Simulation summary

Task: estimate the PBE result for TaVS5 (Pm) (at 1 GPa).
Answer: cell volume per atom 22 Å^3/atom

In the lab, TiO2 (P42/mnm) shows a volume of 10.38 Å³/atom (diffraction).
Q: What does RPBE give for titanium dioxide (P6222, no. 180)?
A: The cell volume per atom is 20 Å^3/atom.

Q: What does PBE give for Ga2InYN4 (Cm, no. 8)?
A: The cell volume per atom is 12 Å^3/atom.

As measured, Li8PbO6 (R-3) has a volume of 9.24 Å³/atom (diffraction).
Task: estimate the PBE result for octalithium plumbate (R-3, no. 148).
Answer: cell volume per atom 10 Å^3/atom

Q: What does PBEsol give for AlScYN3 (Imm2, no. 44) (at 12 gigapascals)?
A: The cell volume per atom is 11 Å^3/atom.

Q: What does LDA give for ordered Ga0.5Al0.5Sb (P3m1, no. 156)?
A: The cell volume per atom is 28 Å^3/atom.

As measured, unstrained LiGaS2 (Pna21) has a volume of 20.01 Å³/atom (diffraction).
Q: What does PBEsol give for lithium thiogallate (P-3m1, no. 164) ((0001) plane strained biaxially by -3%)?
A: The cell volume per atom is 15 Å^3/atom.

Task: estimate the rev-vdW-DF2 result for GeBi2Sb2Te7 (P-3m1, no. 164) (+3% [11-20] uniaxial strain).
Answer: cell volume per atom 33 Å^3/atom

Q: What does rev-vdW-DF2 give for Sn2Cd2SeTe3 (Pmm2) (-2.4% uniaxial strain along [001])?
A: The cell volume per atom is 29 Å^3/atom.

Q: What does Stillinger-Weber (force field) give for ordered CdSe0.2Te0.8 (R3m, no. 160)?
A: The cell volume per atom is 33 Å^3/atom.

Task: estimate the PBEsol result for Ge5SiN8 (Pm).
Answer: cell volume per atom 12 Å^3/atom

As measured, NaCl (Fm-3m) has a volume of 21.99 Å³/atom (293 K, diffraction).
Q: What does r²SCAN give for B1 sodium chloride?
A: The cell volume per atom is 22 Å^3/atom.

Task: estimate the SevenNet-0 (machine-learned potential) result for RuCo2Nb (P4/mmm, no. 123).
Answer: cell volume per atom 13 Å^3/atom

Task: estimate the MACE-MPA-0+D3(BJ) (machine-learned potential) result for NiPtRu2Ge4 (Pm, no. 6).
Answer: cell volume per atom 15 Å^3/atom

Q: What does PBE give for AsFeO3 (R3m, no. 160)?
A: The cell volume per atom is 13 Å^3/atom.

Q: What does PBEsol give for Ga3N2P (P3m1, no. 156)?
A: The cell volume per atom is 14 Å^3/atom.

Q: What does GFN1-xTB (tight binding) give for Al2PAs (Cm)?
A: The cell volume per atom is 21 Å^3/atom.

Experimentally, unstrained Mg2SiO4 (Pnma) has a volume of 10.37 Å³/atom (295 K, diffraction).
Q: What does SevenNet-0 (machine-learned potential) give for forsterite (Mg2SiO4) (Pnma) (-1.6% uniaxial strain along [100])?
A: The cell volume per atom is 11 Å^3/atom.

Experiment gives unstrained SiC (8-layer polytype, P63mc) a volume of 10.34 Å³/atom (diffraction).
Task: estimate the PBE result for 8H-silicon carbide (-1% [1-100] uniaxial strain).
Answer: cell volume per atom 10 Å^3/atom

Q: What does PBEsol give for Al2GaIn2Sb5 (Cm, no. 8)?
A: The cell volume per atom is 31 Å^3/atom.

Q: What does SevenNet-0 (machine-learned potential) give for AgRu (P4/mmm, no. 123)?
A: The cell volume per atom is 16 Å^3/atom.

In experiments on TlCl (Pm-3m), the volume is 29.68 Å³/atom (diffraction).
Task: estimate the PBEsol result for TlCl (F-43m).
Answer: cell volume per atom 43 Å^3/atom

Q: What does PET-MAD-S 1.6 (machine-learned potential) give for Zn4Se2STe (Pm) (+1.5% biaxial strain in the (010) plane)?
A: The cell volume per atom is 24 Å^3/atom.

Task: estimate the PBE result for PbTiSr2O6 (I4/m, no. 87).
Answer: cell volume per atom 14 Å^3/atom